Calculated properties

compound	space group	case	functional	result	observed
alpha-quartz GeO2	P3121	-	DFT (LDA)	length of lattice vector a 4.877 Å; unit cell dimension c 5.641 Å; crystal density 4.486 g/cm3; avg. NN distance r_NN 1.755 Å; shortest center-to-vertex distance in the O coordination polyhedron 1.755 Å; largest O–ligand distance in the first coordination shell 1.762 Å	a = 4.987, c = 5.652 Å (alpha-quartz type, 300 K, diffraction), density = 4.2797 g/cm³ (α-quartz type, 299 K, X-ray density)
Ba2TiSnO6	Amm2	-1% uniaxial strain along [001]	DFT (r2SCAN)	length of lattice vector a 8.106 Å; length of lattice vector b 5.801 Å; unit cell dimension c 5.761 Å; crystal density 6.585 g/cm3; avg. NN distance r_NN 2.130 Å; shortest center-to-vertex distance in the Ba coordination polyhedron 2.817 Å	-
yttrium tantalum oxide (YTaO₄)	#115	-	DFT (PBE)	length of lattice vector a 3.592 Å; unit cell dimension c 5.433 Å; crystal density 7.910 g/cm3; avg. NN distance r_NN 2.105 Å	YTaO4 (phase not stated): density = 7.5 g/cm³ (Nb-activated phosphor)
magnesium tin antimonide (MgSnSb₂)	#46	-	DFT (PBE)	length of lattice vector a 6.266 Å; length of lattice vector b 8.376 Å; unit cell dimension c 8.427 Å; crystal density 5.805 g/cm3; avg. NN distance r_NN 2.989 Å	-